First-principles data

CaMg3Cu20CdZn15 (R3m) was studied in r2SCAN, where its atomic volume equals 13.3 Å^3/atom. Cs2BiTe2I (P-3m1) was studied in r2SCAN+rVV10, where its atomic volume equals 44.2 Å^3/atom. Within r2SCAN, Ga10ON8 (P3m1) is found to have an atomic volume of 12.1 Å^3/atom. Within r2SCAN+U, Ta3V5O20 (P1) is found to have an atomic volume of 13.9 Å^3/atom. Within r2SCAN, Ti3W (P63/mmc) is found to have an atomic volume of 16.7 Å^3/atom. As2O2S (P1) was studied in r2SCAN+rVV10, where its atomic volume equals 19.0 Å^3/atom. CsBa5Ta4Nb2O18 (P-6m2) was studied in r2SCAN, where its atomic volume equals 14.2 Å^3/atom. Within SCAN, rhodium vanadate (P2/c) is found to have an atomic volume of 9.8 Å^3/atom. Hg3S2O7 (C2/c) (no spin) was studied in rev-vdW-DF2, where its atomic volume equals 16.9 Å^3/atom. MgCrRhO4 (Imma) was studied in r2SCAN+U, where its atomic volume equals 10.7 Å^3/atom. Within r2SCAN, LiAgPb (P63/mmc) is found to have an atomic volume of 21.3 Å^3/atom. Within r2SCAN+rVV10, Bi2O2(TeO3) (Cmce) is found to have an atomic volume of 16.1 Å^3/atom. Experimentally, Bi2O2(TeO3) (Aem2) has a volume of 16.48 Å³/atom (diffraction). Within PBEsol, InWN2 (P-6m2) is found to have an atomic volume of 12.8 Å^3/atom. Within optB86b-vdW, Li2LuCu2Te4 (P-3m1) is found to have an atomic volume of 23.7 Å^3/atom. Ba4P6N12S (I-43m) was studied in r2SCAN+rVV10, where its atomic volume equals 15.8 Å^3/atom. LiOsAlH6 (R3) was studied in HSE06, where its atomic volume equals 9.4 Å^3/atom. HfGeTe4 (Pmn21) was studied in rev-vdW-DF2, where its atomic volume equals 32.4 Å^3/atom. As measured, HfGeTe4 (Cmc21) has a volume of 29.03 Å³/atom (290 K, diffraction). KCdGaSb2 (Pnma) was studied in HSE06+D3, where its atomic volume equals 29.3 Å^3/atom. Within r2SCAN, Pt2Ag4Ga (I4/mmm) is found to have an atomic volume of 16.2 Å^3/atom. Within r2SCAN, calcite-type gallium borate (R-3c) is found to have an atomic volume of 8.6 Å^3/atom. Experiment gives it a volume of 8.53 Å³/atom (100 K, diffraction). ZnGa4Se5 (P3m1) was studied in HSE06+D3, where its atomic volume equals 23.3 Å^3/atom. Within HSE06, Ba3Ga3N5 (C2/c) is found to have an atomic volume of 17.3 Å^3/atom. When it is measured, the volume is 17.38 Å³/atom (293 K, diffraction). Within r2SCAN+rVV10, KCuThS3 (Cmcm) is found to have an atomic volume of 24.4 Å^3/atom. Ca2CdO2Cl2 (C2/m) was studied in HSE06, where its atomic volume equals 20.2 Å^3/atom. Na2InAlSn4 (C2) was studied in r2SCAN, where its atomic volume equals 28.8 Å^3/atom. Within r2SCAN, half-Heusler ScPtSb is found to have an atomic volume of 21.4 Å^3/atom. Within r2SCAN, Ca5MgZn8O2N8 (R-3m) is found to have an atomic volume of 12.2 Å^3/atom. La4O4S3 (Amm2) was studied in r2SCAN, where its atomic volume equals 20.1 Å^3/atom. MgCdTe2 (R3m) was studied in r2SCAN+rVV10, where its atomic volume equals 34.0 Å^3/atom. CaZnBr4 (Pnma) was studied in r2SCAN+rVV10, where its atomic volume equals 30.8 Å^3/atom. Within r2SCAN+U, Fe2AlSb3O12 (Cmmm) is found to have an atomic volume of 10.8 Å^3/atom. ordered Ga0.25Al0.75N (Pm) was studied in HSE06, where its atomic volume equals 10.6 Å^3/atom.